DFT results

When Ta3W2Mo4 (P-3m1, no. 164) is calculated with r2SCAN+rVV10, the volume is 16.2 Å³/atom.

When Pd3Au2 (P21/m, no. 11) is calculated with DFT-r2SCAN, the volume is 16.0 Å³/atom.

When MgHgZn2Se4 (I-42m, no. 121) is calculated with DFT-HSE06, the volume is 25.4 Å³/atom.

We ran DFT-r2SCAN on Fe3SnSi (R-3m, no. 166) and found that its volume is 14.6 Å³/atom.

When CaAlTaO5 (C2/c, no. 15) is calculated with DFT-HSE06, the volume is 12.7 Å³/atom. As measured, CaAlTaO5 (P21/c) has a volume of 12.47 Å³/atom (170 K, diffraction).

We ran DFT-r2SCAN on NaLiCO3 (P-62m, no. 189) and found that its volume is 11.0 Å³/atom. In experiments on NaLiCO3 (P1), the volume is 10.78 Å³/atom (295 K, diffraction).

We ran DFT-r2SCAN on NiPt3Ga (Cmcm, no. 63) and found that its volume is 14.1 Å³/atom.

We ran DFT-r2SCAN on L12 CrNi3 (Pm-3m, no. 221) and found that its volume is 11.0 Å³/atom.

We ran r2SCAN+rVV10 on Na3GdI3Br3 (R3, no. 146) and found that its volume is 34.1 Å³/atom.

When Sr16Co7GeTe8O48 (P-1, no. 2) is calculated with r2SCAN+U, the volume is 12.8 Å³/atom.

When ZrTi2O6 (P1, no. 1) is calculated with r2SCAN+U, the volume is 10.9 Å³/atom.

When Y2Ta3Si4 (Pnma) is calculated with DFT-r2SCAN, the volume is 17.8 Å³/atom.

When PbTeSe3 (P21/c) is calculated with r2SCAN+rVV10, the volume is 30.0 Å³/atom.

We ran DFT-HSE06 on LaZnPO (P4/nmm, no. 129) and found that its volume is 18.2 Å³/atom.

We ran r2SCANh on Ba4CdSn11O16 (Pm, no. 6) and found that its volume is 19.5 Å³/atom.

When Ag2ZnSiO4 (Pc, no. 7) is calculated with DFT-r2SCAN, the volume is 13.0 Å³/atom. Experiment gives Ag2ZnSiO4 (Pc) a volume of 12.98 Å³/atom (diffraction).

We ran DFT-r2SCAN on scheelite SmVO4 and found that its volume is 12.4 Å³/atom. In the lab, SmVO4 (I41/amd) shows a volume of 13.89 Å³/atom (diffraction).

We ran DFT-HSE06 on AgZnInTe3 (I-42d) and found that its volume is 32.4 Å³/atom.

When In11VMo12O48 (Cmmm) is calculated with r2SCAN+U, the volume is 11.9 Å³/atom.

We ran DFT-r2SCAN on CuGe12Si16P3 (P1, no. 1) and found that its volume is 20.7 Å³/atom.

When CoAl2O4 (Fd-3m) is calculated with r2SCAN+rVV10, the volume is 9.4 Å³/atom.

We ran r2SCAN+rVV10 on CsK2Au3Sb2 (R-3m, no. 166) and found that its volume is 31.1 Å³/atom.

We ran r2SCAN+rVV10 on Cu2MgSiS4 (Pmn21) and found that its volume is 18.4 Å³/atom. Measurements on it find a volume of 18.83 Å³/atom (293 K, diffraction).

We ran DFT-r2SCAN on CaRu2GeN (Cmcm, no. 63) and found that its volume is 15.4 Å³/atom.

When Ba7CaW16O48(TeO3)8 (Cm, no. 8) is calculated with DFT-r2SCAN, the volume is 14.8 Å³/atom.

We ran r2SCAN+rVV10 on Cu2SnS3 (Cc, no. 9) and found that its volume is 19.7 Å³/atom. In the lab, Cu2SnS3 (Cc) shows a volume of 20.06 Å³/atom (293 K, diffraction).

When PbMg17Zn18Se18S18 (P3m1, no. 156) is calculated with HSEsol, the volume is 22.7 Å³/atom.

We ran DFT-r2SCAN on beta-AgVO3 (Cm) and found that its volume is 12.5 Å³/atom. In the lab, AgVO3 (C2/c) shows a volume of 14.08 Å³/atom (diffraction).

We ran DFT-r2SCAN on TlSc4Se3 (R-3m) and found that its volume is 21.5 Å³/atom.

We ran DFT-r2SCAN on HgMnAl4Se8 (P-4, no. 81) and found that its volume is 25.6 Å³/atom.

When CaSn2O3 (Pnma, no. 62) is calculated with r2SCAN+rVV10, the volume is 17.9 Å³/atom.

When Al4Sb3As (P-43m) is calculated with HSE06+D3, the volume is 26.6 Å³/atom.